- CuPdSrGe2 (I-4m2), at 8 GPa: hybrid DFT (HSE06) density of states within about 0.2 eV of the Fermi level 0.334 states/eV per atom
- Mg2MnI6 (C2/m): hybrid DFT (HSE06) (remark: doubtful) hole mass (harmonic mean over directions) 0.759 m_e
- open-framework Si (Si24) (Cmcm), -0.8% uniaxial strain along [010]: hybrid DFT (HSE06) theoretical band gap 1.0 eV; vs experimental value: unstrained Si (Cmcm): band gap 1.29 eV (powder, optical absorption edge)
- Mg2Zn3CdSe4Te2 (P1): DFT (r2SCAN) lowest optical phonon at the zone centre (negative if imaginary) 45.49 cm⁻¹, mean electronic relative permittivity 5.989, long-wavelength refractive index (mean over directions) 2.447
- AlGa3InP5 (R3m): PET-OMAD-S (machine-learned potential) shear modulus (Hill average) 39.82 GPa, Young's modulus (Hill average) 101.6 GPa, elastic constant C11 135.3 GPa, elastic constant C12 47.97 GPa, elastic constant C13 40.31 GPa, elastic constant C33 151.1 GPa
- TaPt2Ni (I-4m2): DFT (LDA) density of states within about 0.2 eV of the Fermi level 0.389 states/eV per atom, mean Fermi velocity 4.777 10⁵ m/s
- LaAgIn2 (R3m): hybrid DFT (HSE06) lowest optical phonon at the zone centre (negative if imaginary) 80.26 cm⁻¹
- Sn3Ge3Pb4 (R3m): PET-OMat-S (machine-learned potential) formation energy 0.2 eV/atom